Calculated properties

We ran vdW-DF-cx on LiAg2Cd in Fm-3m, No. 225 (at the lattice parameters of MgAg2Cd) and found that its calculated band gap is 0.00 eV.
We ran GGA-PBEsol on Cd7Pb in P4/mmm, No. 123 and found that its density of states within about 0.2 eV of the Fermi level is 0.372 states/eV per atom.
Experimentally, BaF2 (Fm-3m) has a highest zone-centre phonon of 240.9 cm⁻¹ (fluorite, single crystal, 300 K, Raman spectroscopy). When cubic barium difluoride is calculated with r²SCAN+D3(BJ) (remark: doubtful; without LO-TO splitting), the highest zone-center phonon frequency is 250 cm⁻¹.
We ran GGA-PBE on half-Heusler TiCoSb in F-43m (-2.4% biaxial strain in the (111) plane) and found that its calculated smallest direct gap is 1.697 eV.